Computed values

* orthorhombic BaMg2Sb2 [Pnma, #62]: r2SCAN+rVV10 volume 31 Å3/atom [lab value: BaMg2Sb2 (P-3m1): volume 31.92 Å³/atom (diffraction)]
* CdTe-based alloy (ZnTe fraction: 50%, dopant: As, doping level: 10^18.2/cm³, growth temp.: 700 °C, anion share: 0.1): our DFT code (r2SCAN) log₁₀ of the hole density in cm⁻³ 18.04, acceptor ionisation energy 0.0482 eV, log10(compensating charge concentration [cm^-3]) 13.03, μ − μ_sat -0.655 eV
* monoclinic ordered Li2Hg0.25Cd0.75Cl4 [Pm, #6]: DFT-HSE06 calculated bandgap 3.2 eV
* tetragonal K3Mg2F7 [I4/mmm, #139]: DFT-r2SCAN volume 14 Å3/atom
* CsI2Br [Pnma], interstitial H: r2SCAN+rVV10, against HSE06's band edges trap depth of the deepest defect level, relative to the nearest band edge 1.31 eV, EC − ED 1.51 eV, Hi acceptor level above the VBM 1.56 eV
* cubic GaN, doped with 10^16.2 cm⁻³ Mg and 10^19 cm⁻³ In, grown at 1050 °C with anion share 1 and 10^0 bar of hydrogen: VASP (PBEsol) (remark: hydrogen from H2 or its compound with the anion, whichever gives it the lower chemical potential) acceptor ionisation energy 0.127 eV
* InSe with 10^17.6 cadmium dopant atoms per cubic centimetre, synthesized at 650 °C with the anion share set to 0.85: HSE06 defect energies in mass action log₁₀ of the hole density in cm⁻³ 16.93, log₁₀ of the solute saturation concentration in cm⁻³ 17.26, μ − μ_sat 0.0977 eV
* orthorhombic AlZrTe (010) surface [Cmcm, #63]: DFT-PBE vacuum work function 4.8 eV
* hexagonal (2H) AlN of thickness 3 µm and dopant concentration 1·10¹⁶ cm⁻³: PBE electron-phonon scattering with PBE bands corrected to HSE06, in an energy-diffusion equation e⁻ drift velocity at breakdown 0.745 10⁷ cm/s
* trigonal LaZrRe4 (0001) surface [P-3m1, #164]: DFT-PBE vacuum work function 2.3 eV
* Zn ZIF with Cl at position 2 and N at 4 and 5: our DFT code (PBE-D3) bulk modulus B 10.2 GPa, relative static permittivity εr(0) 2.07, maximum cavity diameter 10.8 Å
* SnO, doped with 10^17.5 cm⁻³ Na, grown at 400 °C with anion share 1: VASP (PBEsol with hybrid band edges) log₁₀ of the hole density in cm⁻³ 17.48, μ − μ_sat -0.106 eV
* Li3AgTe2 [Pn-3m]: DFT-HSE06 calculated Eg (direct) 1.83 eV
* tetragonal TlTcO4: DFT-r2SCAN formation energy -1.5 eV per atom
* trigonal Pb2SnO6 [P-31m, #162]: r2SCAN+rVV10 calculated minimum vertical gap of the isolated monolayer minus its band gap 0.06 eV, ionisation energy of a free-standing layer 8.56 eV, vacuum potential step across an isolated monolayer 0.00 eV, calculated ΔEg (free-standing 1L − bulk) 1.09 eV, net magnetic moment per unit area of a freestanding monolayer 0 μB per nm²
* orthorhombic ThPb4Bi [Cmcm, #63]: r2SCAN+rVV10 formation energy -0.2 eV per atom